{"compound": "Ga₃In₂Sb₅", "space_group": "I-4m2, tetragonal", "method": "r²SCAN", "lattice constant a [Å]": 4.455, "c lattice constant [Å]": 31.56}
{"compound": "LaTaO4", "space_group": "Cmc21", "system": "Br substituting for O (site 3 of 4), 1 in 16", "method": "GGA-PBEsol", "lattice constant a [Å]": 3.962, "lattice constant b [Å]": 14.95, "c lattice constant [Å]": 5.818, "average distance from the impurity site to its closest neighbour [Å]": 2.524, "relative variation of the volume per atom [%]": 6.438}
{"compound": "Ca₂RbCl₅", "space_group": "Immm, orthorhombic", "method": "HSE", "lattice constant a [Å]": 4.275, "lattice constant b [Å]": 7.019, "c lattice constant [Å]": 14.78}
{"compound": "SnPtMg", "space_group": "P-62m, hexagonal", "method": "r²SCAN", "lattice constant a [Å]": 7.389, "c lattice constant [Å]": 3.648, "ρ [g/cc]": 9.765, "avg. NN distance rNN [Å]": 2.766, "minimum interatomic distance [Å]": 2.697}
{"compound": "Mn₂Sr₂OSe₂F₂", "space_group": "I4/mmm, tetragonal", "system": "S-on-Se substitution (S(Se)), 1 out of 8", "method": "r²SCAN", "lattice constant a [Å]": 4.123, "c lattice constant [Å]": 18.88, "average distance from the impurity site to the 4 nearest atoms [Å]": 2.706, "relative variation of the volume per atom [%]": -0.783}
{"compound": "Zn₂AgZr", "space_group": "Fm-3m, cubic", "method": "r²SCAN", "lattice constant a [Å]": 6.426, "ρ [g/cc]": 8.255, "avg. NN distance rNN [Å]": 2.783, "minimum interatomic distance [Å]": 2.783}
{"compound": "CrBaP₂O₇", "space_group": "P-1, triclinic", "method": "HSE", "lattice constant a [Å]": 5.361, "lattice constant b [Å]": 7.498, "c lattice constant [Å]": 7.607, "lab value": "a = 5.382, b = 7.271, c = 7.589 Å (diffraction, on the paper's own axes)"}
{"compound": "Ti₂PSb", "space_group": "P6₃/mmc, hexagonal", "system": "Cd-on-Sb substitution (Cd(Sb)), 25% Cd doping", "method": "r²SCAN", "lattice constant a [Å]": 3.595, "c lattice constant [Å]": 12.94, "average distance from the impurity site to the 6 nearest atoms [Å]": 3.003, "relative variation of the volume per atom [%]": 0.484}
{"compound": "AlGaP₂", "space_group": "C2, monoclinic", "system": "Mg-on-Al substitution (Mg(Al)) (site 2 of 4), 1 out of 8", "method": "r²SCAN", "lattice constant a [Å]": 7.727, "lattice constant b [Å]": 22.07, "c lattice constant [Å]": 5.470, "average distance from the impurity site to the 4 nearest atoms [Å]": 2.490, "relative variation of the volume per atom [%]": 1.018}
{"compound": "SnGe₆Si", "space_group": "Pm, monoclinic", "method": "r²SCAN", "lattice constant a [Å]": 7.055, "lattice constant b [Å]": 4.069, "c lattice constant [Å]": 7.063, "β angle of the conventional unit cell [degrees]": 109.5}
{"compound": "Si4CGe3", "space_group": "P3m1", "method": "r²SCAN", "lattice constant a [Å]": 3.709, "c lattice constant [Å]": 12.39}
{"compound": "Cd₂GeSiP₄", "space_group": "I-4, tetragonal", "method": "HSE", "lattice constant a [Å]": 5.725, "c lattice constant [Å]": 10.65, "ρ [g/cc]": 4.275, "avg. NN distance rNN [Å]": 2.341, "average distance from Cd to its 4 nearest neighbors [Å]": 2.569}